First-principles data

## CsPd4Se2Cl4 (I-42m)
r2SCAN results
rigidity modulus: 8 GPa
Young's modulus: 23 GPa

## K3Al3Sb4 (Pnna)
r2SCAN results
formation energy from the elements: -0.47 eV per atom

## NbAl (Cmmm), (110) slab
r2SCAN results
E_surf: 2.29 J m⁻²

## In2AlSb3 (I-4m2)
r²SCAN+rVV10 results
ρ: 5.26 g/cc
energy relative to the most stable decomposition products: 8 meV/atom
cohesive energy per atom: 3.11 eV per atom

## Sr3Mg4Be2N6 (C2/m)
HSE06 results
computed minimum direct energy gap: 3.09 eV
computed fundamental gap including spin–orbit effects: 2.76 eV

## MgTiPt2 (Pmmn), (010) slab
r2SCAN results
E_surf: 1.45 J m⁻²

## As2Se3 (P21212)
r²SCAN+D4 results
rigidity modulus: 8 GPa
Young's modulus: 20 GPa
measured: As2Se3 (amorphous): shear modulus = 7 GPa (solid-like (unrelaxed) modulus of the glass), Young's modulus = 17.39 GPa

## spinel magnesium scandium selenide
the study of doping limits (r²SCAN, against HSE06's band edges) results
CBM energy minus n-type Fermi-level pinning energy: -0.30 eV
E_pin(p-type) − E_VBM: -0.04 eV
larger of the n-type and p-type doping limits: -0.04 eV

## Ca2ZnMnO5 (Ima2)
SCAN results
cell volume per atom: 11.7 Å³/atom

## ErB3C3 (P-62m)
r²SCANh results
remark: 4f levels left out
computed minimum direct energy gap: 1.48 eV
computed fundamental gap including spin–orbit effects: 0.89 eV

## KBeAlTe3 (C2/c)
r²SCAN+rVV10 results
B_0: 30 GPa

## Mn2Ni3Si (P63/mmc)
r2SCAN results
ρ: 7.29 g/cc
energy relative to the most stable decomposition products: 4 meV/atom
cohesive energy per atom: 4.62 eV per atom
DOS at E_F: 0.55 per eV per atom

## YPd2Si (Pnma), (201) slab
PBEsol results
E_surf: 1.57 J m⁻²

## Li4CdGe2Te2Se5 (Cc)
r²SCAN+rVV10 results
net magnetic moment μ: 0.00 μB per atom

## Co15Ni2Sn (P4/nmm)
r2SCAN results
remark: the magnetic order is undecided
net magnetic moment μ: 1.54 μB per atom

## K4BeP2 (R-3m)
r2SCAN results
cell volume per atom: 32.2 Å³/atom
measured: volume = 32.36 Å³/atom (diffraction)

## Fe2CoPt (P4/mmm), (102) slab
r2SCAN results
E_surf: 2.06 J m⁻²

## MoReB2 (I41md)
r2SCAN results
ρ: 12.45 g/cc
energy relative to the most stable decomposition products: 143 meV/atom
cohesive energy per atom: 6.69 eV per atom
DOS at E_F: 0.58 per eV per atom

## Tl2MgO4 (P4122)
r2SCAN results
net magnetic moment μ: 0.00 μB per atom

## NbO(AsO4) (Pna21)
r2SCAN results
rigidity modulus: 40 GPa
Young's modulus: 98 GPa

## Ba2LaBO5 (I4/mcm)
an estimate of Ce³⁺'s light (r²SCAN+U ΔSCF and a learned potential's force constants, scaled to measurement) results
remark: in a strongly distorted host
est. Ce(III) 5d-to-4f transition energy in emission: 2.65 eV

## HfTa2AlB4 (P63/mmc)
r2SCAN results
rigidity modulus: 168 GPa
Young's modulus: 404 GPa

## Ba2La2Bi3 (R-3m)
r2SCAN results
cell volume per atom: 45.5 Å³/atom

## Hf4Al3Ge5 (Pmm2), (001) slab, slab: large
BEEF-vdW, on RPBE's structures results
E_ads(H) from BEEF-vdW: 0.35 eV
E_ads(S) from BEEF-vdW: -1.39 eV
BEEF-vdW adsorption energy difference (H minus S): 1.74 eV

## Rb2NaYH6 (Fm-3m)
r2SCAN results
cell volume per atom: 18.4 Å³/atom

## TaNb2AuC2S (R3m)
r2SCAN results
formation energy from the elements: -0.69 eV per atom

## Be2Al3PN6 (P31m)
r2SCAN results
ρ: 3.20 g/cc
energy relative to the most stable decomposition products: 72 meV/atom
cohesive energy per atom: 5.54 eV per atom

## BeB2O4 (Cc)
HSE06 results
formation energy from the elements: -2.60 eV per atom

## CsDyO2 (P63/mmc), (0001) slab
G0W0 from r²SCAN, with the vacuum from r²SCAN results
remark: 4f levels left out
G0W0 ionization potential: 3.13 eV
electron affinity χ at the G_0W_0 level: -1.77 eV

## MgTcSi62 (R3m)
r2SCAN results
largest atomic magnetic moment: 2.16 Bohr magnetons
saturation magnetisation μ_0M_s: 0.00 T
ferromagnetic stabilization energy relative to the lowest competing magnetic order: -3 meV per magnetic atom

## CaCdO2 (Fd-3m)
HSE06 results
net magnetic moment μ: 0.00 μB per atom

## HfCu2Si2 (I4/mmm)
a search for other structures (r²SCAN, from learned potentials' guesses) results
energy of the lowest competing structure found in a search relative to this crystal: 53 meV/atom